cubic Cu₃LaO₄ (space group No. 223) by DFT-r2SCAN => V/N 11.9 Å³ per atom
monoclinic LaNbO₄ (space group No. 14) by r2SCAN+rVV10 => V/N 13.6 Å³ per atom; vs measured: LaNbO4 (C2/c): volume 13.95 Å³/atom (diffraction)
tetragonal CoGa₅Tm (space group No. 123) by DFT-r2SCAN => V/N 16.5 Å³ per atom
tetragonal N₂Nb₃O₄ (space group No. 86) by DFT-r2SCAN => E_f -2.17 eV/atom
orthorhombic Al₂C₂Sr (space group No. 62) by DFT-HSE06 => calculated bandgap 1.95 eV
BaCu2SnSeS3 (space group Ama2) by DFT-r2SCAN => bulk elastic modulus 48 GPa
CsY3S4 (space group R-3m), (0001) surface by r2SCAN+rVV10 => E_vac − E_F 2.01 eV
monoclinic CoCuN₃₂Ni₁₄Th₁₆ (space group No. 8) by DFT-r2SCAN => calculated bandgap 0.00 eV